Computed values

When DyPtBi (F-43m) is calculated with DFT-PBE, the magnetization M is 1.6 μB per atom.
As measured, CoPt (P4/mmm) has a net moment of 1.2 μB/atom. When L10 CoPt (P4/mmm) is calculated with DFT-PBE, the magnetization M is 1.1 μB per atom.
In the lab, SrRuO3 (orthorhombic perovskite, Pnma) shows a saturation moment per atom of 0.28 μB. We ran WC on tetragonal perovskite SrRuO3 (I4/mcm) and found that its magnetization M is 0.4 μB per atom.
When cubic CoZr3O4F6 (Fm-3m) is calculated with PBE+U, the magnetization M is 0.0 μB per atom.
We ran PBE+U on orthorhombic Na2ScMnF7 (Ima2) and found that its magnetization M is 0.0 μB per atom.
When orthorhombic YCrO3 (ferromagnetic configuration) is calculated with LDA (VWN)+U, the magnetization M is 0.6 μB per atom.
When cubic Rb2HgCrF6 (Fm-3m) is calculated with DFT-r2SCAN, the magnetization M is 0.2 μB per atom.
Measurements on MnBi (low-temperature phase, P63/mmc) at ambient pressure find a saturation moment per atom of 1.98 μB. When hexagonal MnBi (P63/mmc) (pressure: 4.5 GPa) is calculated with DFT-PBEsol, the magnetization M is 1.6 μB per atom.